DFT results

formula, symmetry, system, method, remark, result, measured
RbTlHfF6 (rubidium thallium hafnium fluoride), "P312, no. 149", -, HSEsol, -, calculated E_g 6.20 eV, -
intermetallic AgCuSn2, "P4/mmm, no. 123", -, WC, -, formation enthalpy 0.14 eV per atom, -
Cu3SeF2, Immm, -, HISS, -, calculated E_g 0.00 eV, -
CuScSe2 (copper scandium selenide), "I-42d, no. 122", -, B1WC, -, calculated lowest direct band-gap energy E_dir 2.372 eV, -
LiSc2NbO6 (lithium scandium niobium oxide), "R3, no. 146", -, r2SCAN, -, frequency of the lowest Γ-point optical mode (negative values denote imaginary frequencies) 167.2 1/cm, -
ordered In0.5Al0.5P0.75As0.25, "Fmm2, no. 42", -, r2SCAN, -, volume 23.6 Å3/atom, -
Li4AgCl5 (lithium silver chloride), "R3m, no. 160", -, PET-OMat-S (machine-learned potential), -, arithmetic mean of the Voigt and Reuss shear moduli 7.78 GPa; VRH-averaged elastic modulus E 21.11 GPa; elastic modulus C11 35.12 GPa; elastic modulus C12 18.76 GPa; elastic modulus C13 17.76 GPa; elastic modulus C33 44.41 GPa, -
4H-ZnS, -, -, vdW-DF2, -, volume 21.6 Å3/atom, "volume 19.81 Å³/atom (4-layer polytype, diffraction)"
PtNiGe2Si2, R-3m, -1.2% uniaxial strain along [0001], PBEsol, -, frequency of the lowest Γ-point optical mode (negative values denote imaginary frequencies) 58.21 1/cm, -
ordered W0.5Mo0.5Ge0.5Si1.5, "Amm2, no. 38", -, r²SCAN+SOC, -, N(E) within ~0.2 eV of E_F 0.078 states/eV per atom, -
AsTeS, "C2/m, no. 12", -, PET-OMAD-S (machine-learned potential), doubtful: it relaxed to a cell whose proportions differ from the given one's by over 8%, arithmetic mean of the Voigt and Reuss shear moduli 6.83 GPa; VRH-averaged elastic modulus E 18.76 GPa; Poisson's ratio ν_H in the Hill approximation 0.372; longitudinal sound velocity v_l (polycrystalline) 2.542 km s⁻¹; transverse acoustic velocity v_T in polycrystalline form 1.146 km s⁻¹; Debye temperature from elastic wave velocities 131.7 K, -
pyrochlore Ti2Lu2O7, "Fd-3m, no. 227", +1% biaxial strain in the (001) plane, PBEsol, -, calculated E_g 2.52 eV, -
K2CaCdSb2 (potassium calcium cadmium antimonide), "P-4m2, no. 115", -, r2SCAN, without LO-TO splitting, maximum zone-center phonon frequency (no LO-TO splitting) 208 1/cm, -
ScAgSe2 (scandium silver selenide), "P3m1, no. 156", -, PBEsol, -, B_0 68 GPa, -
SrSnF6 (strontium tin fluoride), "R-3m, no. 166", -, r²SCAN+rVV10, doubtful, hole effective mass (harmonic mean over directions) 2.661 m_0, -
ordered Ga0.8Al0.2Sb0.2As0.8, "R3m, no. 160", -, LDA, -, formation enthalpy -0.30 eV per atom, -
intermetallic NbTa2Mo, "F-43m, no. 216", -, LDA, -, N(E) within ~0.2 eV of E_F 1.033 states/eV per atom; mean Fermi speed 6.112 10⁵ m/s, -
TiGeO4, I-4m2, "+2.4% biaxial strain in the (001) plane, other dimensions held", rev-vdW-DF2, doubtful, electron effective mass 1.06 m_0, -
CaCdAsH, P63mc, on the lattice of CaCdPH, r2SCAN, -, "frequency of the lowest Γ-point optical mode (negative values denote imaginary frequencies) 64.55 1/cm; ε_∞ (isotropic average) 8.136; n_avg (long-wavelength limit, mean over directions) 2.852", -
BeCaSSe, P3m1, -, WC, -, calculated lowest direct band-gap energy E_dir 1.669 eV, -
Ca4H6BrCl, C2/m, "+1.5% biaxial strain in the (010) plane, other dimensions held", HSE06, -, calculated lowest direct band-gap energy E_dir 2.788 eV, -
intermetallic TaAl, "P-6m2, no. 187", -, r²SCAN+D3(BJ)-ATM, -, ab-plane ρ × λ 8.776 10⁻¹⁶ Ω m²; ρ_0λ along c 26.52 10⁻¹⁶ Ω m², -
Al5N2PAs2, R3m, at 2 GPa, r2SCAN, -, frequency of the lowest Γ-point optical mode (negative values denote imaginary frequencies) 57.62 1/cm, -
HfSi3CGe3, "Pmm2, no. 25", -, HSE06, -, frequency of the lowest Γ-point optical mode (negative values denote imaginary frequencies) 33.95 1/cm, -
Cd2YSi2 (cadmium yttrium silicide), "I4/mmm, no. 139", -, r2SCAN, -, formation enthalpy -0.20 eV per atom, -
Sr3Ca3As4P2, "P-62m, no. 189", on the lattice of Ba3Sr3As4P2, HSE06, -, calculated E_g 0.29 eV, -
intermetallic Mg3ZrIr4, "P4/mmm, no. 123", -, PBEsol, -, frequency of the lowest Γ-point optical mode (negative values denote imaginary frequencies) 84.18 1/cm; ρ_ph(300 K) in the ab plane 5.090 uOhm cm; phonon contribution to the c-axis resistivity at 300 K 4.328 uOhm cm; dimensionless electron–phonon coupling λ_el-ph 0.153; electronic mean free path at T = 300 K 24.71 nm, -
ordered Al0.5Ga0.5P0.5As0.25Sb0.25, "Pmm2, no. 25", -, HSE06, -, calculated E_g 1.24 eV, -
intermetallic YScSn2, "Amm2, no. 38", -, r2SCAN, -, theoretical density 5.986 g/cm^3; average nearest-neighbor distance ⟨d_NN⟩ 3.012 Å; unit cell dimension a 4.218 Å; b-axis length 4.384 Å; c lattice constant 11.14 Å; mean distance between the tin site and the 9 closest atoms 3.113 Å, -
ordered LiAlSi0.75Ge0.25, "P-43m, no. 215", -, PET-OMAD-S (machine-learned potential), -, volume 17.2 Å3/atom, -
RbYSeTe, R3m, -, HSE06+BSE, -, lowest direct exciton binding energy 0.497 eV; lowest bright exciton energy 2.570 eV, -
Fe3Al, Fm-3m, -, SCAN, -, magnetic moment 1.86 μB per atom, saturation moment per atom 1.3 μB